HSE06+D3(BJ) predicts that monoclinic hafnium vanadium platinum selenide HfVPt2Se8 (No. 10) (spins alternating (010) planes) has a net magnetic moment of 0.00 μB per atom.

MS1 gives tetragonal intermetallic MnFe4Pt4Ni (No. 99) a net magnetic moment of 1.79 μB per atom.

TPSS predicts that orthorhombic intermetallic Cu3Co4Ni5 (No. 25) has a net magnetic moment of 0.79 μB per atom.

rVV10 predicts that orthorhombic USSe (No. 62) (+1% uniaxial strain along [100]) has a net magnetic moment of 0.67 μB per atom. When unstrained USSe (Pnma) is measured, the saturation moment per atom is 0.5 μB (magnetisation).

HSE06 gives orthorhombic intermetallic MnCo3Pd (No. 44) (-2.4% biaxial strain in the (010) plane) a net magnetic moment of 1.97 μB per atom.

SCAN gives tetragonal iron nickel germanide FeNi6Ge (No. 123) a net magnetic moment of 0.79 μB per atom.

rev-vdW-DF2 gives PdCrS4 (P2/m) a net magnetic moment of 0.39 μB per atom.

r²SCAN+rVV10 gives trigonal lithium manganese oxide Li14Mn2O9 (No. 147) (+2% biaxial strain in the (0001) plane) a net magnetic moment of 0.40 μB per atom.

rev-vdW-DF2 predicts that orthorhombic CrFCl2 (No. 71) (+2% biaxial strain in the (001) plane, other dimensions held) has a net magnetic moment of 0.75 μB per atom.

AM05 gives CoPt6Sn (P4/mmm) (+2% biaxial strain in the (001) plane) a net magnetic moment of 0.44 μB per atom.

rMS-RPBEl predicts that MnCr3Ga4 (P4/mmm) has a net magnetic moment of 1.26 μB per atom.

r²SCAN gives MnSeO5 (C2/c) a net magnetic moment of 0.43 μB per atom.

LDA predicts that orthorhombic MnGa2PO8 (No. 65) has a net magnetic moment of 0.19 μB per atom.

PBEsol predicts that orthorhombic intermetallic Mn3Fe2Co2 (No. 69) (+1.6% uniaxial strain along [001]) has a net magnetic moment of 1.51 μB per atom.

r²SCAN gives cubic intermetallic Fe3Sn (No. 223) a net magnetic moment of 2.04 μB per atom. As measured, Fe3Sn (P63/mmc) has a net moment of 1.7 μB/atom (at 2 K, by SQUID magnetometry, on a single crystal).

BEEF-vdW predicts that MnGe (P6/mmm) has a net magnetic moment of 0.99 μB per atom. As measured, MnGe (cubic B20 (FeSi type), P213) has a saturation moment per atom of 1 μB (ceramic, high-field magnetisation).